Simulation summary

* WReS3Te (P3m1), +1.12% shear strain between [0001] and [1-100]: r2SCAN+D3(BJ) lowest q = 0 optical phonon frequency ν_opt (minus sign if imaginary) 20.93 cm⁻¹
* chalcostibite CuSbS2, under biaxial strain of -1% in the (001) plane: PBEsol lowest q = 0 optical phonon frequency ν_opt (minus sign if imaginary) 30.36 cm⁻¹, average κL at 300 K 3.327 W/(m K), mean phonon thermal conductivity κph at 300 K, excluding phonon-isotope scattering 3.339 W/(m K) [measured: unstrained CuSbS2 (Pnma): thermal conductivity 1.5 W/(m K) (300 K)]
* RbScO2 (P63/mmc), at 1.5 GPa: BEEF-vdW lowest q = 0 optical phonon frequency ν_opt (minus sign if imaginary) 67.90 cm⁻¹
* Ba2 S3 Sr1 (Immm): r2SCAN lowest q = 0 optical phonon frequency ν_opt (minus sign if imaginary) 77.85 cm⁻¹
* Re3Si4 (I4/mmm), at 8 GPa: r2SCAN lowest q = 0 optical phonon frequency ν_opt (minus sign if imaginary) 74.11 cm⁻¹
* Ge1 Se2 (I4/mcm), using the PbSe2 cell parameters: r2SCAN (remark: doubtful: differences from other cells or methods may come from unequal k-meshes, smearings or other settings) lowest q = 0 optical phonon frequency ν_opt (minus sign if imaginary) -136.8 cm⁻¹
* Ni2CuGa3 (P-3m1), on the lattice of Ni2CuAl3: PBEsol lowest q = 0 optical phonon frequency ν_opt (minus sign if imaginary) 91.50 cm⁻¹
* Au1 In1 Y1 (P-62m): PET-MAD-S 1.6 (machine-learned potential) lowest q = 0 optical phonon frequency ν_opt (minus sign if imaginary) 58.83 cm⁻¹